r2SCAN+D4 run on Ga2AlAs3 (Imm2), (010) surface, 12.1 Å film finished: calculated band gap = 1.24 eV
HSE06 run on sodium bismuth sulfide (NaBiS₂), (112̄0) thin film, about 8 Å thick ({110} on the underlying cubic axes), with Y for the outermost Bi finished: calculated band gap = 3.47 eV
HSE06@PBE run on Cd₃SSe₂(100) surface (Imm2), 4.3 Å film finished: calculated band gap = 2.81 eV
LDA run on 4H-SnS2 (P63mc), sheet, 2 layers finished: calculated band gap = 1.32 eV [experiment: bulk SnS2 (4-layer polytype, P63mc): band gap = 2.22 eV (optical absorption)]
LDA run on indium phosphide (InP), (110) thin film, about 8 Å thick, with N for the outermost P finished: calculated band gap = 0.18 eV
HSE06@PBE run on ordered Cd₀.₅Hg₀.₅S(112̄0) surface (P3m1), 4.2 Å film finished: calculated band gap = 2.73 eV
WC run on Mo2N (R-3m) finished: calculated band gap = 0.00 eV [experiment: Mo2N (phase not stated): band gap = 0 eV (a metal, no gap)]
HSE06@PBE run on Mg₃SeTe₂(101̄0) surface (P6₃mc), 7.8 Å film finished: calculated band gap = 3.01 eV
r²SCAN run on FeB-type YNi(010) surface, 6.1 Å film finished: calculated band gap = 0.00 eV
optB86b-vdW run on bcc tungsten finished: calculated band gap = 0.00 eV [experiment: band gap = 0 eV (a metal, no gap)]
HSE06@PBE run on MgTaNbO₆ (P4₂nm) finished: calculated band gap = 4.33 eV
PBEsol0 run on rutile (titanium dioxide) finished: calculated band gap = 4.10 eV [experiment: band gap = 3.0 eV (rutile, bulk)]
optB88-vdW run on hexagonal gallium nitride(101̄0) surface, 11.2 Å film finished: calculated band gap = 1.45 eV [experiment: bulk GaN (2H, P63mc): band gap = 3.4 eV]
RPBE run on Sc₃InAlN₅(110) surface (I4mm), 6.6 Å film finished: calculated band gap = 1.17 eV
HSE06 run on ordered Hf₀.₅Ti₀.₅O₂ (I4̄m2) finished: calculated band gap = 3.72 eV [experiment: Hf0.5Ti0.5O2 (orthorhombic, Pbcn): optical gap = 3.42 eV (film, as deposited, indirect allowed transition, XPS Hf:Ti 0.48:0.52, optical absorption)]
GGA-PBEsol run on Pb₃Sn₂Se₂Te₃(010) surface (Imm2), 9.4 Å film finished: calculated band gap = 0.37 eV